L12 NbRh3 was studied in BLYP, where its formation energy from the elements equals -0.52 eV atom⁻¹. LiIn [Fd-3m] was studied in revPBE+D3, where its rigidity modulus μ of the isotropic aggregate equals 15.1 GPa, its tensile modulus (isotropic) equals 40.4 GPa, its Poisson's ratio (polycrystalline average) equals 0.340, its stiffness matrix element C11 equals 46.3 GPa, its stiffness matrix element C12 equals 39.9 GPa and its stiffness matrix element C13 equals 39.9 GPa. In the lab, it shows a C11 of 55.89 GPa (single crystal, 293 K, ultrasonic) and a C12 of 41.69 GPa (single crystal, 293 K, ultrasonic). tetragonal Mn2B was studied in hybrid DFT (HSE06), where its volume equals 11.3 Å^3/atom. As measured, Mn2B (I4/mcm) has a volume of 9.29 Å³/atom (diffraction). tellurantimony (Sb2Te3) was studied in AM05, where its volume equals 33.6 Å^3/atom. When it is measured, the volume is 31.97 Å³/atom (302 K, diffraction).